Simulation summary

Sr₂TiRuO₆ [P4/mmm] by HSEsol → largest on-site spin moment 1.408 μB
MnO₂ [P4₂nm], +3% biaxial (001) strain at constant perpendicular cell length by DFT-r2SCAN → largest on-site spin moment 2.745 μB, mean biaxial stress (tension positive) 14.18 GPa; vs measured: unstrained MnO2 (rutile, P42/mnm): ordered moment 2.34 μB (for Mn, neutron scattering)
EuCo₂Al₉ [P6/mmm], external pressure of 15 GPa by DFT-PBEsol → largest on-site spin moment 6.694 μB
La₂FeAlO₆ [Fm3̄m] by DFT-PBE → largest on-site spin moment 4.015 μB